δ-WN, pressurized to 8 GPa by DFT (PBE) → relative volume variation -2.027 %
cubic KGaHg2 (No. 216) by DFT (LDA) → electronic density of states near the Fermi level (within about 0.2 eV) 0.432 states/eV per atom, mean Fermi speed 8.646 10⁵ m/s
TaMn2 (P63/mmc), +0.8% biaxial strain in the (0001) plane by WC → electronic density of states near the Fermi level (within about 0.4 eV) 1.427 states/eV per atom
rock-salt PbTe (Fm-3m) by DFT (PBEsol) (remark: without LO-TO splitting) → top zone-centre optical mode 44 cm⁻¹ [measured: highest zone-centre phonon = 31.46 cm⁻¹ (rocksalt, 296 K, inelastic neutron scattering)]